compound & space group & system & method & remark & formation energy per atom [eV atom⁻¹] & observed \\
\hline
lanthanum yttrium aluminum oxide (La2YAlO6) & P2_1/c, monoclinic & - & rSCAN & doubtful: it includes the strain energy of another functional's geometry & -3.71 & - \\
zirconium titanium arsenide (Zr3TiAs4) & P3m1, trigonal & - & LDA & doubtful: it includes the strain energy of another functional's geometry & -1.20 & - \\
YScAlIn3Te6 & C2, monoclinic & - & PET-OMAD-S (machine-learned potential) & - & -0.67 & - \\
manganese copper germanide (MnCu2Ge) & Cmcm, orthorhombic & - & LDA & doubtful: it includes the strain energy of another functional's geometry & 0.12 & - \\
yttrium silver selenide (Y2AgSe) & Cmcm, orthorhombic & - & HSE06 & doubtful: it includes the strain energy of another functional's geometry & -1.17 & - \\
intermetallic Zr5Ni2 & C2/c, monoclinic & - & PBEsol & - & -0.22 & - \\
Ti2MoWAg6Al6 & Fmmm, orthorhombic & - & r²SCAN & doubtful: it includes the strain energy of another functional's geometry & 0.17 & - \\
Nb2WS4Se2 & Cm, monoclinic & 2D slab, 1L & HSE06+D3(BJ) & doubtful: it includes the strain energy of another functional's geometry & -0.89 & - \\
CaTlSCl & R3m & - & optB88-vdW & - & -1.89 & - \\
InGa4AlN3As3 & P3 & - & PET-OMAD-S (machine-learned potential) & - & -0.22 & - \\
MoVSeTe3 & C2/m, monoclinic & - & LDA & doubtful: it includes the strain energy of another functional's geometry & -0.31 & - \\
intermetallic Ca2PtAu & P4/mmm, tetragonal & - & optB88-vdW & doubtful: it includes the strain energy of another functional's geometry & -0.96 & - \\
tantalum vanadium silicide (TaV4Si) & Cmmm, orthorhombic & - & PBEsol & - & -0.18 & - \\
CdPSe2S & C2/m, monoclinic & - & rVV10 & - & -0.35 & - \\
intermetallic V4NiGa & Cmmm, orthorhombic & - & LDA & doubtful: it includes the strain energy of another functional's geometry & -0.22 & - \\
zirconium titanium tin telluride (ZrTiSn2Te8) & Cm, monoclinic & - & PET-OMAD-S (machine-learned potential) & doubtful: it includes the strain energy of another functional's geometry & -0.47 & - \\
cesium palladium sulfide (Cs2PdS2) & Cmc2_1, orthorhombic & - & HSE06 & - & -0.99 & - \\
KLiMnCl6 & P312 & - & r²SCAN & - & -1.61 & - \\
HfNbMn2 & P4/mmm & - & PBEsol & - & -0.17 & - \\
magnesium yttrium selenide (MgY2Se3) & I4/mmm, tetragonal & - & PBEsol & - & -1.64 & - \\
pyrochlore-type In2Si2O7 & - & - & vdW-DF & doubtful: it includes the strain energy of another functional's geometry & -2.19 & - \\
Na2LiWO3F3 & R3, rhombohedral & - & LDA & - & -2.86 & - \\
A15 Nb3Al & Pm-3n, cubic & - & OFR2 & - & -0.21 & formation enthalpy -77 kJ/mol (powder, 298 K, Knudsen effusion vapour pressure) \\
YLuSc2In2O & Cmcm, orthorhombic & - & SevenNet-0 (machine-learned potential) & - & -1.21 & - \\